As measured, GaSe (P63/mmc) has a volume of 24.24 Å³/atom (diffraction). With PET-OMat-S+D3(BJ) (machine-learned potential), we obtain for GaSe (C2/m, no. 12) an atomic volume of 24.6 Å³/atom.